Simulation summary

PBE predicts that a sheet of FeI2 has a density of states within about 0.2 eV of the Fermi level of 1.089 states/eV per atom, a spin polarisation near the Fermi level of -99.97 % and a largest spin moment on one atom of 3.455 μB. PBEsol+D3 predicts that CdHgSTe in R3m (pressurized to 0.5 GPa) has a lowest optical phonon at the zone centre (negative if imaginary) of 15.05 cm⁻¹. PBEsol predicts that Ba2Co2F2OS2 in I4/mmm has a volume of 16.8 Å³ per atom. PBEsol predicts that AgCaLiS2 in I-4m2 has a volume of 21.4 Å³ per atom. PBE gives SiTi in Cmmm (under biaxial strain of +2.4% in the (100) plane, other dimensions fixed) (remark: without LO-TO splitting) a highest zone-center phonon frequency of 318 cm⁻¹. PBEsol predicts that BiFeO6Pb2 in Fm-3m (pressurized to 4 GPa) has a volume of 13.1 Å³ per atom. PBE+D3(BJ) predicts that GaSb-I (+2% strain applied along the [001] axis) has a volume of 29.6 Å³ per atom. HSE06+D3(BJ) predicts that CdO2Zn in Pmc2_1 (P1 configuration, 67% heteroatomic pairs) (remark: doubtful: it includes the strain energy of another functional's geometry) has an energy relative to the Cm order with 58% unlike pairs of -18.42 meV/atom. r²SCAN predicts that Ni2O4Zn in Imma has a net magnetic moment of 0.12 μB per atom. mBJ gives CaO4Zn3 in Amm2 a hole mass (harmonic mean over directions) of 1.278 m_e. LDA gives VSn2NbSe8 in P2/m a calculated band gap of 0.00 eV. r2SCAN+rVV10 gives GeS in P63/mmc a density of states within about 0.2 eV of the Fermi level of 0.125 states/eV per atom and an energy relative to the Pnma structure of 198.1 meV/atom. GLLB-SC gives Al3B5N8 in Cm (+1% uniaxial strain along [100]) a mean electron effective mass of 0.43 electron masses. PBEsol+D3(BJ) gives Bi3Sb in R3m (under biaxial strain of +1.5% in the (0001) plane) a lowest optical phonon at the zone centre (negative if imaginary) of 56.10 cm⁻¹. PBE gives RuCo3Si8 in R-3m a lattice constant a of 3.788 Å, a lattice constant c of 38.79 Å, a density of 5.193 g/cm³, a mean distance to the nearest neighbour of 2.313 Å, a shortest distance from Si to its first shell of neighbours of 2.262 Å and a longest distance from Si to its first shell of neighbours of 2.712 Å. HSE06 gives C5GeSi4 in I-4m2 a calculated smallest direct gap of 2.490 eV. In experiments on Al3C5Zr3 (P63/mmc), the density is 5.02 g/cm³ (ceramic) and a = 3.347, c = 27.642 Å (powder, X-ray diffraction). r²SCAN gives Al3C5Zr3 in P6_3/mmc a density of 5.135 g/cm³, a mean distance to the nearest neighbour of 2.143 Å, a lattice constant a of 3.348 Å, a lattice constant c of 27.63 Å and a mean distance from the Zr site to its 6 nearest neighbours of 2.392 Å. HSE06@PBE predicts that SSeTe2Zn4 in P3m1 has a calculated smallest direct gap of 1.125 eV. WC predicts that GeSi3 in P2_1/m (pressurized to 4.5 GPa) has a volume of 19.8 Å³ per atom. When FePd3 (Pm-3m) is measured, the C44 is 90 GPa (L12 ordered (Cu3Au type), 80 K) and the ordered moment is 2.86 μB (Cu3Au type, for Fe). PBEsol predicts that L12 FePd3 has an elastic constant C44 of 106.3 GPa, a largest spin moment on one atom of 3.244 μB, a Poisson's ratio (Hill average) of 0.330, a longitudinal speed of sound in a polycrystal of 5.207 km/s, a transverse speed of sound in a polycrystal of 2.625 km/s and an elastic Debye temperature of 363.8 K. r²SCAN gives ZnSnS2 in R3m a mean electron effective mass of 0.45 electron masses. vdW-DF-C09 predicts that Bi3GaIn3Sb in Pmm2 (+1% strain applied along the [100] axis) has a density of states within about 0.2 eV of the Fermi level of 0.323 states/eV per atom. PET-OMat-S (machine-learned potential) predicts that GePt4Si3 in Pm (+1.2% strain applied along the [100] axis) has a volume of 15.7 Å³ per atom. PBEsol gives Ag2Pb3 in P-3m1 a calculated band gap of 0.00 eV. When In3P2Sb (alloy, F-43m) is measured, the highest zone-centre phonon is 295 cm⁻¹ (film, room-temperature Raman scattering). SevenNet-l3i5 (machine-learned potential) gives In3P2Sb in I-4m2 (at 3 GPa) (remark: without LO-TO splitting) a highest zone-center phonon frequency of 330 cm⁻¹. PBE predicts that HfO8Ti2Zr in Amm2 (remark: doubtful) has a hole mass (harmonic mean over directions) of 1.149 m_e. rigid-ion Morse (force field) gives Mg5O6Zn in C2/m (under biaxial strain of -1% in the (001) plane) a volume of 9.3 Å³ per atom. PBEsol+D3(BJ) gives INa in P6_3/mmc (remark: doubtful: it includes the strain energy of another functional's geometry) an energy relative to the rocksalt structure of 109.6 meV/atom. HSE06 predicts that AlBN2 in P-6m2 has a calculated smallest direct gap of 3.665 eV. PBE gives Co3Lu3Sb4 in I-43d a largest spin moment on one atom of 0.140 μB. PBEsol predicts that a two-dimensional crystal of CuO2Sn (uniaxial strain of -0.8% in the sheet plane, transverse to the shortest primitive vector) has an energy relative to the unstrained cell of 0.548 meV/atom and a uniaxial stress, positive in tension of -0.507 N/m. LDA gives Co2Mn in P-3m1 (pressurized to 7.5 GPa) a change in volume of -2.200 %.